Simulation summary

Compound & Symmetry & Case & Functional & Remark & net spin moment [μ_B/atom] & lab value \\
\hline
AgMnO$_2$ & #2 & - & PBE0 & - & 0.00 & - \\
BaCrF$_6$ & #166 & AFM, alternating (0001) planes & GGA-PBEsol & - & 0.00 & - \\
SmCo3B2 & P6/mmm & -3.6% uniaxial strain along [0001], other dimensions held & PBEsol+SOC & - & 0.86 & unstrained SmCo3B2 (P6/mmm): saturation moment per atom = 0.03 μB (powder, 4.2 K, magnetization in fields to 5 T) \\
AgCo5Al6 & Cmmm & - & DFT-LDA & - & 0.11 & - \\
Mn$_3$Al$_2$Ge & #65 & - & rVV10 & - & 1.09 & - \\
Mn$_4$SnSe$_8$ & #166 & AFM, alternating (10$\bar{1}$0) planes & r2SCAN meta-GGA & - & 0.06 & - \\
Hf2CrMn3 & R-3m & -1.2% biaxial strain in the (10-10) plane & r2SCAN meta-GGA & doubtful & 0.52 & - \\
Nb2Co7 & C2/m & +1.6% biaxial strain in the (100) plane & MGGAC & - & 1.07 & - \\
VTe (vanadium monotelluride) & #63 & +2% (001) biaxial strain & GGA-PBEsol & - & 0.00 & - \\
Sr2FeWO6 & Fm-3m & spins ferromagnetic & WC & - & 0.39 & - \\
Mn3N & P6322 & - & GGA-PBEsol & - & 0.64 & - \\
Y$_2$ScTiO$_6$ & #148 & - & PBEsol+SOC & - & 0.10 & - \\
Mn3Ge & Pm-3n & - & r2SCAN meta-GGA & doubtful & 2.79 & Mn3Ge (D0_22, I4/mmm): saturation moment per atom = 0.23 μB (298 K, composition Mn3.4Ge) \\
HFeOSe & #6 & -3% (010) biaxial strain & revTPSS & - & 0.06 & - \\
MnAu$_2$Ga & #47 & - & HSE06 hybrid DFT & - & 0.00 & - \\
C$_5$H$_{10}$N$_2$NiO$_8$ & #2 & - & DD-RSH-CAM & - & 0.08 & - \\